Calculated properties

At the HSE level, Ba3GaAlSn2 (No. 44) shows a mean atomic volume of 36 Å3/atom.
According to PET-OMat-S (machine-learned potential), VRuCoIn (No. 99) has a mean atomic volume of 15 Å3/atom.
According to SevenNet-l3i5 (machine-learned potential), TiNb6 (No. 139) has a mean atomic volume of 18 Å3/atom.
According to PET-OMAD-S (machine-learned potential), MgTe2 (R-3m) has a mean atomic volume of 32 Å3/atom. Experimentally, MgTe2 (Pa-3) has a volume of 28.89 Å³/atom (diffraction).
At the BLYP level, TaNbO5 (No. 6) (10 GPa) shows a mean atomic volume of 13 Å3/atom.
According to r²SCAN, rutile WO2 (+0.5% isotropic strain within the (100) plane) has a mean atomic volume of 11 Å3/atom. Experimentally, unstrained WO2 (P21/c) has a volume of 11.09 Å³/atom (diffraction).
At the r²SCAN level, Al4BP5 (No. 160) shows a mean atomic volume of 19 Å3/atom.
According to rVV10, CTe2 (No. 136) (1 GPa) has a mean atomic volume of 32 Å3/atom.
According to GGA-PBEsol, AgAlGeS4 (C2) has a mean atomic volume of 22 Å3/atom.
At the WC level, MgRuCuZn (No. 47) (+3.6% isotropic strain within the (001) plane) shows a mean atomic volume of 14 Å3/atom.
At the rVV10 level, C3H6N10O3 (P1) (at 2 GPa) shows a mean atomic volume of 9 Å3/atom. When C3H6N10O3 (P1) at ambient pressure is measured, the volume is 9.53 Å³/atom (296 K, diffraction).
At the PET-OMat-S (machine-learned potential) level, Si3C4 (No. 12) shows a mean atomic volume of 10 Å3/atom.